Relaxed structures from a DFT study of interstitial Ni in In2O3 (Ia-3)

They can include metastable forms, forms that only their symmetry keeps from distorting, and reference structures, such as a clean host or a free molecule. Many lattices were held, and may come from another functional.

A supercell with the defect (32 In, 1 Ni and 48 O atoms, charge +4), relaxed in r2SCAN:
81
Lattice="0 0 -10.1756 0 10.1756 0 10.1756 0 0" pbc="T T T"
In 10.098 5.09 -10.152
In 7.625 7.271 -10.156
In 10.151 10.097 -10.174
In 7.665 2.199 -10.115
In 5.09 5.112 -10.097
In 2.569 7.948 -10.132
In 5.13 10.133 -10.133
In 2.531 2.799 -9.948
O 1.402 6.403 -9.259
O 6.495 3.739 -9.205
O 8.741 8.816 -9.208
O 3.692 1.284 -9.104
O 9.26 1.402 -8.86
O 0.933 3.669 -8.909
O 6.056 6.521 -8.815
O 4.117 8.719 -8.806
O 1.347 9.205 -8.768
O 6.458 0.971 -8.719
O 3.749 4.103 -8.741
O 8.816 6.056 -8.742
In 10.156 7.625 -7.992
In 5.131 2.519 -7.948
In 2.199 5.149 -7.664
In 7.272 5.108 -7.625
In 2.889 10.115 -7.599
In 7.992 10.156 -7.638
In 10.132 2.569 -7.315
In 5.107 7.638 -7.271
O 1.338 0.985 -6.522
O 8.806 4.117 -6.544
O 3.74 6.058 -6.495
O 0.971 6.545 -6.457
O 6.448 9.207 -6.521
O 4.154 1.419 -6.354
O 6.003 3.686 -6.403
O 9.208 8.742 -6.448
O 1.396 3.804 -6.159
O 8.769 1.349 -6.058
O 6.522 6.448 -6.055
O 3.685 8.861 -6.004
In 2.557 2.289 -5.315
In 10.174 10.151 -5.166
In 7.598 2.889 -5.149
In 10.133 5.131 -5.13
In 5.112 5.167 -5.09
In 2.519 7.316 -5.131
In 7.638 7.993 -5.107
In 5.165 10.173 -5.112
O 1.419 8.91 -4.153
O 6.522 1.337 -4.104
O 8.718 6.458 -4.117
O 3.355 3.67 -3.87
O 9.104 3.693 -3.804
O 1.217 1.734 -3.668
O 6.354 4.154 -3.669
O 1.283 6.159 -3.692
O 4.103 6.522 -3.75
O 6.057 8.768 -3.74
O 8.86 9.26 -3.685
O 3.669 1.218 -3.357
In 10.115 7.666 -2.889
In 5.316 2.556 -2.799
In 7.949 5.132 -2.569
In 2.29 9.948 -2.556
Ni 2.544 2.544 -2.544
In 2.798 5.316 -2.531
In 7.315 10.132 -2.519
In 9.947 2.532 -2.288
In 5.149 7.598 -2.198
O 1.419 3.87 -1.73
O 8.909 0.934 -1.419
O 3.871 3.354 -1.419
O 6.403 6.003 -1.402
O 3.804 9.104 -1.395
O 6.159 1.395 -1.284
O 9.206 6.496 -1.348
O 0.985 8.741 -1.338
O 1.733 1.418 -1.217
O 8.741 3.75 -0.984
O 6.545 8.805 -0.97
O 3.669 6.354 -0.934

A supercell with the defect (64 In, 1 Ni and 96 O atoms, charge +4), relaxed in r2SCAN:
161
Lattice="-10.1756 -10.1756 0 -10.1756 0 -10.1756 0 -10.1756 -10.1756" pbc="T T T"
In -15.251 -15.226 -20.273
O -11.616 -11.536 -19.37
O -14.282 -13.823 -18.992
O -16.606 -16.231 -18.93
In -13.061 -15.253 -17.799
In -12.358 -10.185 -17.806
In -10.186 -7.638 -17.455
In -15.254 -12.722 -17.447
O -16.607 -14.276 -16.704
O -13.903 -11.157 -16.705
O -8.834 -9.192 -16.702
O -16.236 -18.924 -16.585
O -14.297 -16.675 -16.616
O -11.134 -11.596 -16.609
O -18.935 -16.593 -16.277
O -11.615 -8.832 -16.253
O -13.844 -13.919 -16.223
In -12.756 -17.466 -15.287
In -15.276 -15.263 -15.257
In -10.203 -15.236 -15.292
In -17.801 -13.073 -15.275
In -12.71 -12.378 -15.275
In -15.184 -10.188 -15.302
In -10.167 -10.163 -15.266
In -5.086 -10.169 -15.251
In -7.633 -7.962 -15.26
O -13.825 -19.011 -14.28
O -16.706 -16.596 -14.292
O -11.611 -13.909 -14.293
O -8.747 -11.497 -14.291
O -13.841 -8.833 -14.297
O -11.201 -16.673 -13.966
O -8.877 -14.237 -13.855
O -16.248 -13.826 -13.923
O -14.308 -11.569 -13.914
O -11.527 -11.142 -13.853
O -9.203 -8.732 -13.932
O -11.188 -6.504 -13.935
O -13.942 -16.237 -13.836
O -19.021 -14.251 -13.849
O -6.419 -9.204 -13.82
In -15.267 -17.81 -13.05
In -10.198 -12.683 -13.062
In -12.411 -15.232 -12.752
In -17.477 -15.268 -12.722
In -13.027 -10.208 -12.689
In -7.961 -10.172 -12.719
In -2.896 -10.187 -12.726
In -12.366 -5.078 -12.715
In -10.402 -17.828 -12.444
In -15.24 -12.757 -12.379
In -5.051 -12.713 -12.37
In -10.171 -7.631 -12.39
O -8.746 -16.481 -11.893
O -11.465 -19.422 -11.592
O -13.911 -14.298 -11.588
O -16.561 -11.203 -11.585
O -6.416 -11.189 -11.591
O -11.496 -9.203 -11.604
O -8.843 -6.06 -11.62
O -11.129 -13.871 -11.526
O -19.384 -11.598 -11.519
O -9.19 -11.614 -11.517
O -14.236 -8.767 -11.474
O -4.074 -8.761 -11.505
O -6.059 -6.532 -11.508
O -11.164 -3.649 -11.521
O -11.613 -6.429 -11.161
O -11.596 -16.607 -11.144
O -6.503 -13.974 -11.107
O -16.69 -13.943 -11.15
O -13.827 -11.531 -11.148
O -3.639 -11.533 -11.145
O -8.731 -8.844 -11.148
In -12.728 -13.062 -10.165
In -7.637 -12.367 -10.166
In -10.162 -10.178 -10.184
In -5.075 -10.188 -10.164
In -12.682 -7.974 -10.153
In -7.629 -7.302 -10.18
In -10.176 -5.096 -10.189
In -5.095 -5.101 -10.175
In -12.718 -2.905 -10.167
In -10.213 -0.079 -10.164
In -10.254 -15.252 -10.138
In -17.775 -12.412 -10.145
In -15.235 -10.204 -10.148
In -2.55 -7.982 -10.14
In -7.651 -17.532 -9.949
O -8.758 -13.957 -9.255
O -11.594 -11.521 -9.217
O -6.502 -8.847 -9.163
O -13.869 -6.438 -9.222
O -3.647 -6.432 -9.188
O -8.764 -3.736 -9.211
O -16.672 -8.879 -9.15
O -9.244 -16.68 -8.886
O -0.921 -8.759 -8.869
O -9.201 -6.516 -8.856
O -14.304 -13.845 -8.831
O -16.234 -11.613 -8.821
O -6.055 -11.624 -8.82
O -11.141 -8.765 -8.824
O -11.52 -4.129 -8.757
O -8.825 -0.955 -8.783
O -11.535 -14.283 -8.735
O -8.83 -11.164 -8.736
O -13.908 -9.205 -8.74
O -3.731 -9.208 -8.729
O -6.428 -6.073 -8.738
In -10.184 -12.719 -7.993
In -5.077 -7.627 -7.985
In -10.186 -2.553 -7.975
In -15.231 -7.664 -7.94
In -7.973 -5.065 -7.67
In -7.981 -15.228 -7.626
In -17.465 -10.199 -7.595
In -12.377 -10.187 -7.641
In -7.281 -10.213 -7.639
In -2.904 -5.079 -7.634
In -10.207 -7.601 -7.325
In -5.076 -2.536 -7.29
O -13.918 -11.136 -6.508
O -8.832 -9.209 -6.51
O -11.53 -6.06 -6.525
O -1.356 -6.057 -6.536
O -6.437 -4.134 -6.482
O -9.207 -13.816 -6.445
O -11.156 -11.617 -6.448
O -6.018 -8.761 -6.379
O -4.165 -6.505 -6.395
O -9.204 -3.652 -6.444
O -8.766 -6.386 -6.115
O -3.646 -3.729 -6.07
O -6.498 -1.353 -6.054
O -6.504 -11.483 -6.01
O -11.568 -8.826 -6.043
In -7.611 -7.908 -5.315
In -10.187 -10.214 -5.168
In -10.187 -15.252 -5.1
In -12.72 -12.36 -5.098
In -2.536 -7.282 -5.125
In -5.049 -5.01 -5.101
In -7.662 -2.853 -5.12
O -8.759 -11.466 -4.158
O -1.447 -3.732 -4.12
O -6.802 -6.517 -3.872
O -11.482 -11.098 -3.672
O -8.958 -8.46 -3.66
O -3.797 -6.019 -3.673
O -6.054 -3.667 -3.746
O -4.098 -1.44 -3.744
O -6.516 -8.96 -3.372
In -10.211 -12.727 -2.895
In -4.86 -7.612 -2.821
In -7.908 -10.403 -2.564
Ni -7.631 -7.632 -2.545
In -7.354 -4.861 -2.525
O -6.304 -6.805 -1.429
O -3.78 -4.167 -1.417
O -8.46 -8.748 -1.218

A supercell with the defect (32 In, 1 Ni and 48 O atoms, charge +4), relaxed in HSE06:
81
Lattice="0 0 -10.1514 0 10.1514 0 10.1514 0 0" pbc="T T T"
In 7.647 2.194 -10.093
In 5.083 5.112 -10.065
In 10.065 5.081 -10.115
In 7.607 7.254 -10.135
In 2.563 7.925 -10.108
In 5.12 10.107 -10.109
In 10.115 10.062 -10.147
In 2.538 2.792 -9.926
O 6.479 3.732 -9.182
O 1.4 6.385 -9.233
O 8.718 8.791 -9.181
O 3.688 1.281 -9.074
O 0.938 3.654 -8.899
O 9.233 1.397 -8.842
O 6.049 6.509 -8.793
O 4.105 8.697 -8.788
O 6.442 0.971 -8.7
O 3.745 4.094 -8.724
O 8.793 6.047 -8.718
O 1.343 9.179 -8.75
In 10.135 7.605 -7.973
In 5.121 2.513 -7.927
In 2.197 5.135 -7.647
In 7.257 5.093 -7.607
In 2.882 10.09 -7.583
In 7.973 10.132 -7.622
In 10.109 2.56 -7.302
In 5.095 7.62 -7.257
O 1.334 0.979 -6.506
O 8.788 4.103 -6.53
O 3.735 6.046 -6.48
O 6.437 9.178 -6.511
O 5.996 3.677 -6.387
O 0.974 6.528 -6.442
O 9.181 8.716 -6.436
O 4.14 1.42 -6.33
O 1.39 3.793 -6.156
O 8.75 1.342 -6.048
O 6.512 6.434 -6.049
O 3.679 8.84 -5.997
In 2.54 2.282 -5.304
In 10.147 10.113 -5.165
In 7.583 2.88 -5.137
In 10.11 5.118 -5.12
In 5.115 5.163 -5.082
In 2.516 7.3 -5.121
In 7.622 7.971 -5.095
In 5.165 10.145 -5.114
O 6.506 1.331 -4.097
O 8.7 6.44 -4.105
O 1.422 8.897 -4.139
O 3.325 3.649 -3.855
O 9.074 3.686 -3.795
O 1.224 1.752 -3.651
O 6.331 4.138 -3.656
O 1.283 6.153 -3.688
O 4.097 6.503 -3.745
O 6.048 8.748 -3.735
O 8.842 9.231 -3.679
O 3.651 1.222 -3.326
In 10.093 7.645 -2.882
In 5.305 2.538 -2.794
In 7.928 5.119 -2.563
Ni 2.539 2.537 -2.539
In 2.793 5.302 -2.538
In 2.285 9.923 -2.54
In 7.302 10.106 -2.516
In 9.925 2.536 -2.284
In 5.137 7.58 -2.196
O 1.428 3.852 -1.752
O 8.9 0.936 -1.422
O 3.855 3.322 -1.427
O 6.388 5.994 -1.399
O 3.795 9.072 -1.39
O 6.156 1.387 -1.284
O 9.183 6.477 -1.343
O 0.982 8.722 -1.333
O 1.754 1.425 -1.224
O 8.724 3.743 -0.981
O 6.531 8.785 -0.973
O 3.657 6.328 -0.939

A supercell with the defect (32 In, 1 Ni and 48 O atoms, charge +4), relaxed in PBEsol:
81
Lattice="0 0 -10.1698 0 10.1698 0 10.1698 0 0" pbc="T T T"
In 7.623 7.265 -10.153
In 7.66 2.195 -10.113
In 5.089 5.113 -10.093
In 10.094 5.087 -10.143
In 2.567 7.946 -10.129
In 5.127 10.128 -10.13
In 2.53 2.802 -9.95
O 1.403 6.4 -9.252
O 6.491 3.737 -9.201
O 8.738 8.81 -9.201
O 3.692 1.285 -9.104
O 9.254 1.4 -8.855
O 0.936 3.67 -8.898
O 6.057 6.517 -8.812
O 4.114 8.717 -8.803
O 1.347 9.199 -8.766
O 6.454 0.971 -8.719
O 3.75 4.101 -8.74
O 8.812 6.054 -8.739
In 10.154 7.62 -7.99
In 5.128 2.518 -7.949
In 2.198 5.142 -7.659
In 7.268 5.102 -7.622
In 2.89 10.111 -7.598
In 7.989 10.151 -7.636
In 10.13 2.564 -7.308
In 5.104 7.633 -7.268
O 1.338 0.982 -6.517
O 8.803 4.112 -6.538
O 3.741 6.054 -6.491
O 0.973 6.536 -6.454
O 6.446 9.198 -6.519
O 4.151 1.413 -6.359
O 6.004 3.683 -6.402
O 9.201 8.736 -6.446
O 1.396 3.797 -6.153
O 8.767 1.346 -6.056
O 6.52 6.443 -6.056
O 3.685 8.853 -6.005
In 2.558 2.28 -5.308
In -0.001 10.14 -5.165
In 7.597 2.888 -5.144
In 10.131 5.124 -5.127
In 5.115 5.163 -5.088
In 2.521 7.306 -5.128
In 7.635 7.988 -5.104
In 5.164 10.166 -5.115
O 6.517 1.334 -4.105
O 8.718 6.452 -4.115
O 1.415 8.896 -4.149
O 3.367 3.662 -3.869
O 9.104 3.691 -3.799
O 4.103 6.515 -3.75
O 1.218 1.719 -3.663
O 6.36 4.148 -3.673
O 1.287 6.152 -3.692
O 6.055 8.763 -3.741
O 8.855 9.251 -3.685
O 3.664 1.216 -3.37
In 10.113 7.658 -2.89
In 5.309 2.555 -2.805
In 7.95 5.126 -2.567
In 2.285 9.947 -2.558
Ni 2.544 2.541 -2.543
In 2.803 5.306 -2.53
In 7.307 10.127 -2.521
In 9.949 2.528 -2.283
In 5.145 7.594 -2.197
O 1.423 3.867 -1.716
O 8.898 0.935 -1.415
O 3.87 3.364 -1.424
O 6.403 6.001 -1.403
O 3.801 9.101 -1.395
O 6.154 1.392 -1.288
O 9.203 6.489 -1.347
O 0.985 8.738 -1.337
O 1.72 1.42 -1.218
O 8.74 3.749 -0.983
O 6.539 8.801 -0.973
O 3.673 6.357 -0.938
In 10.143 10.09 0.001
